Calculated properties

At the PET-MAD-S 1.6+D3(BJ) (machine-learned potential) level, CsGeSe3 (P-1) shows a formation energy of -0.75 eV per atom.

According to r2SCAN meta-GGA, In2Ga4NP4As (P1) ((100) plane strained biaxially by +1%) has a strain energy E_s of 2.007 meV/atom and a mean in-plane stress σ_∥ (positive = tensile) of 1.547 GPa.

At the PET-MAD-S 1.6 (machine-learned potential) level, Sn2Ge2STe2Se (Pm) (remark: doubtful: it includes the strain energy of another functional's geometry) shows a formation energy of -0.21 eV per atom.

At the PET-MAD-S 1.6 (machine-learned potential) level, Ta2Ti2CN (P-3m1) shows an average volume per atom of 13.1 A^3/atom.

According to PBEsol+SOC, wolframite-type NiMoO4 (P2/c) (remark: not the ground state) has a max. atomic spin moment m_s of 1.513 μ_B and a maximum absolute m_orb over all atomic sites of 0.155 μ_B. Measurements on NiMoO4 (C2/m) find an ordered moment of 1.62 μB (for Ni, 1.5 K, neutron powder diffraction).

At the DFT (PBEsol) level, La2AgCu (Amm2) shows an average volume per atom of 25.6 A^3/atom.

At the DFT (PBEsol) level, RbTlSe (R3m) (lattice parameters set to RbTlS values) shows a static dielectric constant of 9.6.

At the HSE06 hybrid DFT level, ZrTi5N6 (P4/mmm) shows a mean density of states in a window of roughly ±0.4 eV centred on E_F of 0.312 states/eV per atom.

According to evGW@r²SCAN, Hg2Mg4SeTe5 (P3m1) (under uniaxial strain of -1.6% in the [11-20] direction) has a computed energy band gap of 0.81 eV.

At the r2SCAN meta-GGA level, Ca2TaO4 (I4/mmm) (at 2 GPa) (remark: without LO-TO splitting) shows a top zone-centre optical mode of 716 1/cm.

According to r²SCANh, TeP2O6F2 (P-3) (+1% biaxial strain in the (0001) plane, other dimensions held) has a computed direct band gap of 4.957 eV.

At the HSE06 hybrid DFT level, Ca6SiGeO2 (Fm-3m) shows a formation energy of -1.55 eV per atom.

According to DFT (PBEsol), SnC3Si6 (Cm) (remark: doubtful: the cell and its end members may not have kept one structure) has a ΔH_mix relative to Sn2Si3 (Cm) and C2Si3 (Cm) of -53.03 meV/atom.

At the vdW-DF2 level, Sc4Te3 (R-3m) (remark: without LO-TO splitting) shows a top zone-centre optical mode of 204 1/cm.

At the OFR2 level, corundum-type V2O3 (R-3c) ((10-10) plane strained biaxially by -1.2%) shows a mean density of states in a window of roughly ±0.2 eV centred on E_F of 0.550 states/eV per atom, a spin polarization around the Fermi energy of 94.98 % and a max. atomic spin moment m_s of 1.870 μ_B. In experiments on unstrained V2O3 (R-3c), the ordered moment is 1.2 μB (for V).

At the DFT (PBEsol) level, Cu3TaSe4 (P-43m) shows a Hill-averaged shear modulus G_H of 14.78 GPa, a VRH Young's modulus of 41.65 GPa, an elastic tensor component C11 of 94.52 GPa, an elastic tensor component C12 of 67.63 GPa and an elastic tensor component C44 of 15.74 GPa.